Simulation summary

| formula | symmetry | system | theory | remark | result | experiment |
|---|---|---|---|---|---|---|
| In$_{6}$P$_{5}$As | Cm, No. 8 | - | GFN1-xTB (tight binding) | - | lowest ω$_{opt}$(Γ) (< 0 if imaginary) 20.24 cm⁻¹ | - |
| La$_{2}$CNIBr | - | atomically thin sheet | PBE | - | N(E) within ~0.2 eV of E$_{F}$ 0.227 states/eV per atom | - |
| rock salt lithium bromide | - | - | SCAN | - | calculated smallest valence-to-conduction band gap at the same k-point 6.000 eV | band gap 7.6 eV |
| anti-K2NiF4-type Ba$_{4}$Sb$_{2}$O | - | uniaxial strain ε = -3% along [110] | r2SCAN | - | calculated E$_{g}$ 0.90 eV | - |
| ordered Ta$_{0.5}$Nb$_{0.5}$Co$_{3}$ | P4/mmm, No. 123 | - | PBEsol | - | lattice parameter a 5.082 Å; unit-cell parameter c 3.595 Å; density 11.22 g/cm3; avg. NN distance r$_{NN}$ 2.538 Å; shortest center-to-vertex distance in the Nb coordination polyhedron 2.538 Å; first-shell Nb bond distance (max.) 2.541 Å | - |
| tin lead selenide SnPbSe$_{2}$ | R$\bar{3}$m, No. 166 | - | PBEsol | without LO-TO splitting | ω$_{max}$(Γ) 142 cm⁻¹ | - |
| potassium lithium bismuth oxide KLi$_{6}$BiO$_{6}$ | R$\bar{3}$m, No. 166 | uniaxial ε_[1$\bar{1}$00] = +1.5%, ε$_{⊥}$ = 0 | PBEsol | - | electron effective mass m* 0.48 m_e | - |
| Mg2STe | P4/mmm | - | PBEsol | - | calculated smallest valence-to-conduction band gap at the same k-point 1.226 eV | - |
| SnSb2Te4 | I-4m2 | -3% uniaxial strain along [001], other dimensions held | r²SCAN+D3(BJ) | - | calculated E$_{g}$ 0.00 eV | - |
| Sr-Co-Ag compound Sr$_{2}$CoAg | P4/mmm, No. 123 | - | PET-OMat-S (machine-learned potential) | - | lowest ω$_{opt}$(Γ) (< 0 if imaginary) 62.80 cm⁻¹ | - |
| PdAuSn8 | C222 | at 8 GPa | PBEsol | - | atomic volume 22.3 Å³ per atom | - |
| Al4TeSeS2 | P3m1 | - | r²SCAN+D3(BJ)+SOC | - | electron effective mass m* 0.72 m_e | - |
| AlB$_{5}$As$_{6}$ | P$\bar{6}$2m, No. 189 | - | PET-OMAD-S (machine-learned potential) | doubtful: it includes the strain energy of another functional's geometry | E$_{form}$ 0.49 eV per atom | - |
| erbium aluminum germanide ErAl$_{2}$Ge$_{2}$ | P$\bar{3}$m1, No. 164 | - | PET-OMat-S (machine-learned potential) | - | atomic volume 20.8 Å³ per atom | - |
| AlGa$_{3}$P$_{3}$As | R3m, No. 160 | +1% (0001) biaxial strain | PBEsol | - | calculated E$_{g}$ 1.21 eV | - |
| hafnium molybdenum nitride HfMoN$_{2}$ | P$\bar{6}$, No. 174 | - | PET-OMat-S (machine-learned potential) | - | atomic volume 11.6 Å³ per atom | - |